First-principles data

ilmenite-type zinc metasilicate (R3̄) was studied in PET-MAD-S 1.6 (machine-learned potential) (remark: without LO-TO splitting), where its highest phonon wavenumber at q = 0 (without LO–TO splitting) equals 791 cm-1.
fluorite calcium fluoride was studied in vdW-DF, where its structural energy difference relative to the Pnma form equals -40.94 meV per atom.
scheelite SrWO4 (I41/a) (-4.5% biaxial strain in the (001) plane) was studied in r2SCAN, where its (001) out-of-plane strain equals 4.263 %.
As measured, MgS (Fm-3m) has a volume of 17.61 Å³/atom (diffraction). MgS (F-43m) was studied in PBE, where its volume per atom equals 23.1 Å^3/atom.